Computed values

Crystal & Symmetry & Case & Functional & Remark & Result & experimental value \\
\hline
Co3Si (cobalt silicide) & #221 & AFM, alternating (111) planes & optB86b-vdW & - & electronic density of states near the Fermi level (within about 0.4 eV) 1.583 states/eV per atom; largest local magnetic moment (spin contribution) 0.000 μB; total energy with respect to the ferromagnetically initialised solution 3.17 meV per Co atom & - \\
InY2Pd3 & P4/mmm & - & PET-OMat-S (machine-learned potential) & - & volume 20.5 Å3/atom & - \\
FeN (iron nitride) & #216 & same cell size and shape as ZnN & LDA & - & electronic density of states near the Fermi level (within about 0.2 eV) 0.956 states/eV per atom; mean Fermi speed 2.801 10⁵ m/s; largest local magnetic moment (spin contribution) 0.000 μB & - \\
NiGe2 & Cmce & -2% biaxial strain in the (010) plane & r2SCAN & - & a-axis lattice constant 10.62 Å; b 5.821 Å; length of lattice vector c 5.609 Å; theoretical density 7.815 g/cm3; mean nearest-neighbor separation 2.460 Å; minimum distance from Ge to its nearest neighbors 2.455 Å & NiGe2 (Cmce): a = 10.83, b = 5.763, c = 5.762 Å (on the paper's own axes) \\
Sc2BC2 & I4/mmm & - & MACE-MPA-0 (machine-learned potential) & - & lowest q = 0 optical phonon frequency ν_opt (minus sign if imaginary) 201.3 cm^-1 & - \\
rhombohedral perovskite KNbO3 & - & ε_biax = +2% in the (10-10) plane & PBEsol & - & lowest q = 0 optical phonon frequency ν_opt (minus sign if imaginary) 134.1 cm^-1; average ε∞ 5.252; directionally averaged long-wavelength refractive index 2.292 & unstrained KNbO3 (Amm2): electronic permittivity = 4.5 (single crystal, at 1060 nm, square of refractive index at 1.06 um), refractive index = 2.33 (at 633 nm) \\
Zn2Cd2S2TeSe & P4/mmm & - & HSE12s+SOC & - & calculated Eg 0.00 eV & - \\
CoPtIr2Ge2Si6 & #6 & ε_biax = -3% in the (001) plane & LDA & - & electronic density of states near the Fermi level (within about 0.4 eV) 0.298 states/eV per atom & - \\
SnNbMoS6 (tin niobium molybdenum sulfide) & #156 & - & rev-vdW-DF2 & - & formation energy from the elements -0.75 eV per atom & - \\
MnNiCl6 (manganese nickel chloride) & #162 & - & PBEsol+DMFT & - & calculated Eg 1.49 eV & - \\
SrCd2As2 (strontium cadmium arsenide) & #164 & - & PBEsol & - & volume 25.1 Å3/atom & - \\
SeO3 & #40 & - & HSE06+D3 & - & calculated Eg (direct) 4.280 eV; hole eff. mass (directional harmonic avg.) 2.687 m₀ & - \\
CoC4N2H4Br2 & #65 & - & r2SCAN+rVV10 & - & formation energy from the elements -0.23 eV per atom & - \\
Ta2SnSe4 (tantalum tin selenide) & #44 & - & LDA & - & electronic density of states near the Fermi level (within about 0.2 eV) 0.389 states/eV per atom & - \\
MgCu2SiS4 & I-42m & - & LDA & - & conduction-band effective mass 0.26 m₀ & - \\
Nb4VRu5 intermetallic & #123 & - & SevenNet-l3i5 (machine-learned potential) & without LO-TO splitting & ω_max(Γ) 233 cm^-1 & - \\